Simulation summary

Q: What does DFT-LDA give for the rutile molybdenum dioxide (001) surface (4.0 Å film)?
A: The surface formation energy is 1.92 J/m².

Q: What does hybrid DFT (HSE06) give for the ordered Ge0.5Si0.5O2 (110) surface [I4_1md] (4.3 Å film)?
A: The electron affinity is 4.94 eV.

Task: estimate the DFT (r2SCAN) result for a neutral vacant As site (VAs) in RbMg2AsSe [I-4m2] (under -1% of biaxial strain in the (001) plane (on the ordered crystal's own axes), 25-atom cell, from the pure elements) (remark: doubtful: it includes the strain energy of another functional's geometry).
Answer: E_f 3.26 eV

Q: What does DFT (PBE) give for MgCd2O3 [Cm]?
A: The formation energy per atom is -1.55 eV/atom.

Q: What does DFT (r2SCAN) give for the (110) surface of WMoN [P2/m] (4.9 Å film) (remark: doubtful)?
A: The density of states N(E) averaged over approximately E_F ± 0.2 eV is 0.445 states/eV per atom.

Q: What does DFT (PBEsol) give for a 2D sheet of Sn3H (with Br for the outermost H)?
A: The WF is 5.71 eV.

Task: estimate the DFT (PBE) result for LiGaSe2 [R3m].
Answer: compression modulus 32 GPa

Task: estimate the DFT (r2SCAN) result for Y substituting for Hf (site 3 of 3) in Hf2TaNbC4 [C2/m] (12.5% Y).
Answer: a-axis lattice constant 21.26 Å, b-axis lattice constant 3.226 Å, unit cell dimension c 5.590 Å, mean distance between the dopant and its 6 nearest neighbours 2.389 Å and relative variation of the volume per atom 1.419 %

Q: What does DFT-LDA give for the (100) surface of TiMo [Cmmm] (9.5 Å film)?
A: The WF is 3.93 eV.

Task: estimate the DFT (PBEsol) result for a neutral vacant Pt site (VPt) in PtPdSi [I-4m2] (24-atom cell).
Answer: density of states N(E) averaged over approximately E_F ± 0.4 eV 0.402 states/eV per atom

Task: estimate the DFT (PBE) result for the (11-20) surface of ZrSiC2 [P63mc] (4.9 Å film) (remark: doubtful: it includes the strain energy of another functional's geometry).
Answer: surface formation energy 1.51 J/m²

Q: What does DFT (PBE) give for a (110) thin film of IrCuAl2 (about 8 Å thick, with Ga for the outermost Al)?
A: The WF is 4.70 eV.

Q: What does PBE0@PBE give for Ga3Te2Se [Cm]?
A: The calculated direct gap E_g,dir is 1.898 eV.
As measured, Ga3Te2Se (alloy, C2/m) has a band gap of 1.78 eV (nanostructure, room-temperature photoluminescence).

Task: estimate the rVV10 result for a 2D sheet of ordered MoTe1.5S0.5 [Cm] (3 layers).
Answer: calculated direct gap E_g,dir 0.301 eV

Q: What does MS2 give for a neutral vacant C site (VC) in Al2CTe [R3m] (28-atom cell, from the pure elements) (remark: doubtful: it includes the strain energy of another functional's geometry)?
A: The E_f is 0.89 eV.

Task: estimate the DFT (r2SCAN) result for the (100) surface of Nb2S5 [C2] (19.5 Å film).
Answer: ionization potential (IP) 6.52 eV